First-principles data

Crystal & Space group & System & Functional & Remark & Result & experiment \\
\hline
CsCl-type IrAl & - & - & DFT (PBEsol) & - & shear modulus μ 119 GPa; E 309 GPa & - \\
YZn$_{5}$ & P6/mmm, #191 & - & r2SCAN meta-GGA & another defect is cheaper & minimum site-exchange energy of two unlike atoms 3.35 eV & - \\
HfCuGe & I4/mmm & (112) surface & the study of adsorption in HSE06+D4 (starting from r²SCAN's structures) & - & adsorption energy of oxygen from HSE06 with the D4 dispersion correction -0.93 eV & - \\
(1 1 0)-oriented SrMg$_{7}$Cd$_{24}$Te$_{32}$ surface & Fmm2, #42 & - & r2SCAN meta-GGA & - & γ$_{surf}$ 0.71 J/m^2 & - \\
Ta$_{3}$Al$_{2}$C & P4$_{1}$32, #213 & - & DFT (PBEsol) & - & V/N 14.5 Å3/atom & - \\
CrHf$_{15}$N$_{8}$ & Imm2, #44 & - & r2SCAN meta-GGA & - & V/N 15.1 Å3/atom & - \\
La$_{2}$Ir$_{2}$Sn & C2/c, #15 & - & r²SCAN+rVV10 & - & calculated density 11.08 g cm⁻³; ΔE vs. competing phases -6 meV/atom; cohesion energy 6.28 eV atom⁻¹; density of states at the Fermi energy 0.56 per eV per atom & - \\
Hf$_{7}$SiO$_{16}$ & P1, #1 & interstitial beryllium atom (Be$_{i}$) & r2SCAN meta-GGA & with the framework broken & binding energy of a single interstitial Be atom -1.64 eV & - \\
(2 0 $\bar{1}$)-oriented Sc$_{5}$Te$_{8}$ surface & C2/m, #12 & - & r2SCAN meta-GGA & - & adsorption energy of intact NH$_{3}$ (r²SCAN) -1.55 eV & - \\
ZrTa5C6 & C2/m & (131) surface & r2SCAN meta-GGA & - & work function 3.39 eV & - \\
Pt & Fm-3m & no spin & r²SCAN+rVV10 & - & computed E$_{g}$ 0.00 eV & Pt (Fm-3m): band gap = 0 eV (a metal, no gap) \\
ThMg$_{15}$ & P$\bar{6}$m2, #187 & interstitial iron atom (Fe$_{i}$) & r2SCAN meta-GGA & - & volume occupied by a single inserted Fe atom 10.4 Å3; ΔM$_{tot}$ of the cell on adding one Fe atom 1.37 Bohr magnetons & - \\